DFT results

- triclinic In3GaAlSb5 [P1], ordering with P1 symmetry, 40% of pairs unlike: HSE (remark: doubtful: it includes the strain energy of another functional's geometry) energy relative to the Cm order with 37% unlike pairs 0.345 meV/atom
- orthorhombic GeSi2O6 [C222], under biaxial strain of -0.5% in the (001) plane: GGA-PBE volume 14.8 Å³/atom
- ZrSeTe, two-dimensional crystal: r2SCAN+SOC calculated smallest direct gap 1.010 eV
- trigonal PbAs2CSe5 [P3m1]: DFT-LDA (remark: doubtful: it includes the strain energy of another functional's geometry) formation energy 0.39 eV/atom
- MoWO5 [I4mm]: GGA-PBE volume 18.0 Å³/atom
- gamma-Cu3Sn [Fm-3m], under 3 GPa pressure: WC (remark: doubtful) density of states within about 0.2 eV of the Fermi level 0.211 states/eV per atom
- hexagonal zinc germanium dinitride (ZnGeN2) [P-6m2]: r2SCAN+D3(BJ)-ATM volume 12.7 Å³/atom [measured: ZnGeN2 (Pna21): volume 11.40 Å³/atom (diffraction)]
- W6PtAl [Pm-3]: PET-OMat-S (machine-learned potential) formation energy -0.04 eV/atom
- tetragonal Ti4Ni3P8 [P-4m2]: AM05 density of states within about 0.4 eV of the Fermi level 0.461 states/eV per atom
- α-dilithium oxide, under biaxial strain of -1% in the (111) plane: rigid-ion Morse (force field) volume 8.1 Å³/atom [measured: unstrained Li2O (Fm-3m): volume 8.23 Å³/atom (diffraction)]
- cubic CuAl [Pm-3m]: RPBE density of states within about 0.2 eV of the Fermi level 0.368 states/eV per atom, mean Fermi velocity 8.230 10⁵ m/s
- trigonal Cd4Hg2SeS5 [P3m1]: GGA-PBE volume 27.2 Å³/atom
- monoclinic calcium zirconium trioxide (CaZrO3) [Cm], under biaxial strain of -1.6% in the (010) plane: GGA-PBE volume 13.2 Å³/atom [measured: unstrained CaZrO3 (Pm-3m): volume 12.99 Å³/atom (diffraction)]
- tetragonal Sr3Ti2ZrO9 [P4/mmm], under 2 GPa pressure: GGA-PBE lattice constant a 4.020 Å, lattice constant c 11.96 Å, density 5.102 g/cm³, mean distance to the nearest neighbour 2.135 Å, shortest distance from Ti to its first shell of neighbours 1.921 Å, longest distance from Ti to its first shell of neighbours 2.010 Å
- rhombohedral Ti2VTa2C5 [R-3m], +1.5% biaxial strain parallel to (0001), zero out-of-plane strain: r²SCAN calculated band gap 0.00 eV
- trigonal NiAgAl3 [P3m1], under biaxial strain of +2.4% in the (0001) plane: PET-OMAD-S (machine-learned potential) volume 15.9 Å³/atom